crystal, symmetry, case, theory, remark, result, measured
stannite-type Cu2HgSiTe4, -, at 1 GPa, r2SCAN, -, theoretical band gap 0.32 eV, -
At1 K1, No. 194, -, PET-MAD-S 1.6 (machine-learned potential), -, relative energy (rocksalt phase = 0) 83.94 meV per atom, -
Cd1 Ga2 O4, No. 111, -, r2SCAN, -, C33 161.6 GPa; C44 29.63 GPa; polycrystalline Poisson's ratio ν (Hill average) 0.362, -
Co6 Sb1 Si1, No. 123, -, MVS, -, DOS near EF (about ±0.2 eV) 1.440 states/eV per atom; spin polarization near EF -64.09 %; largest local magnetic moment (spin contribution) 1.639 Bohr magnetons, -
Nb3Cu2Al4, C2/m, -, PET-OMAD-S (machine-learned potential), without LO-TO splitting, maximum zone-center phonon frequency (no LO-TO splitting) 435 cm^-1, -
Ag1 Al6 Co6 Cu2, No. 69, -, PBEsol, -, formation enthalpy -0.24 eV atom⁻¹, -
CTe2, Pbcn, +2.4% biaxial strain in the (001) plane, PBEsol+D3(BJ), doubtful: it relaxed to a cell whose proportions differ from the given one's by over 8%, cell volume per atom 26.2 Å³/atom, -
CH7N7O4, No. 7, -, HSE06+D3, -, d_min(N–first shell) 1.007 Å; first-shell N bond distance (max.) 1.360 Å, -
Co6 Mo1 Ni3 Ti2, No. 160, -, r2SCAN, -, theoretical band gap 0.00 eV, -
Cu1 In1 Pd1 Zr1, No. 216, -, PBEsol, -, DOS near EF (about ±0.4 eV) 0.422 states/eV per atom, -
Cu, No. 229, -, r2SCAN, -, cell volume per atom 11.5 Å³/atom, Cu (Fm-3m): volume = 11.81 Å³/atom (diffraction)
Ba1 I1 O6 Rh1, No. 149, -, PBEsol+DMFT, -, largest persistent d-electron local moment in the paramagnet 0.017 Bohr magnetons; largest instantaneous d-shell moment m_inst 1.033 Bohr magnetons, -
Mn2 Sc1 Ti1, No. 123, -, vdW-DF-cx, -, DOS near EF (about ±0.2 eV) 1.087 states/eV per atom; average vF 2.931 10⁵ m/s; spin polarization near EF -72.57 %; largest local magnetic moment (spin contribution) 1.438 Bohr magnetons, -
Pd1 V5, No. 123, -, PET-OMAD-S (machine-learned potential), -, cell volume per atom 13.2 Å³/atom, -
Sc1 Te2, No. 71, "+1.5% uniaxial strain along [010], other dimensions held", r2SCAN, -, DOS near EF (about ±0.2 eV) 0.313 states/eV per atom; σ_uniaxial (tensile > 0) 1.628 GPa, -
In2PAs, R-3m, -, GFN1-xTB (tight binding), -, cell volume per atom 28.1 Å³/atom, -
Al1 In1 N3 Sc1, No. 156, -2.4% uniaxial strain along [0001], LAK, -, theoretical band gap 1.67 eV, -
TlPb2F5, I4/mmm, -, HSE06+BSE, -, RI at 589 nm (incl. excitons) 2.155, -
Na2 Pd1 S2, No. 36, -, vdW-DF-C09, -, hole effective mass (harmonic mean over directions) 1.786 m_e, -
Au2 Pb5, No. 166, -, LDA, -, DOS near EF (about ±0.2 eV) 0.538 states/eV per atom, -
hexagonal SrNiO3, -, +1.5% uniaxial strain along [1-100], PBEsol, -, cell volume per atom 11.8 Å³/atom, -
ordered PbMgS0.5Se1.5, No. 99, +3% biaxial strain in the (110) plane, r2SCAN, -, CBM effective mass 0.40 m_e, -
Hf1 Sb1, No. 63, -, BEEF-vdW, doubtful: it includes the strain energy of another functional's geometry, total-energy difference E − E_P63/mmc -127.5 meV per atom, -
ordered SrZr0.5Ti0.5O3, No. 225, -, HSE06, -, theoretical lowest direct band-gap energy E_dir 4.016 eV, -
cubic Pb2ScTaO6, No. 225, -, HSE06, -, cell volume per atom 13.4 Å³/atom, -
La3 N2 Sn1, No. 139, -, LDA, -, DOS near EF (about ±0.2 eV) 0.602 states/eV per atom, -
As1 P1 Rb2 Si1, No. 46, -, PBEsol, -, formation enthalpy -0.46 eV atom⁻¹, -
SrTe3, P-421m, at 0.5 GPa, r2SCANh, -, theoretical band gap 1.29 eV, -
Au1 Cl6 Cs2 H1, No. 139, -, r2SCAN, doubtful, hole effective mass (harmonic mean over directions) 2.126 m_e, -
PbZnSSe, Cm, -, TASK, -, theoretical lowest direct band-gap energy E_dir 2.271 eV, -
C4H12F4O2Se2Sn2, P-1, -, B1WC, -, theoretical band gap 4.78 eV, -
Co7 Fe1, No. 225, -, CHGNet 0.3.0 (machine-learned potential), -, cell volume per atom 10.9 Å³/atom, -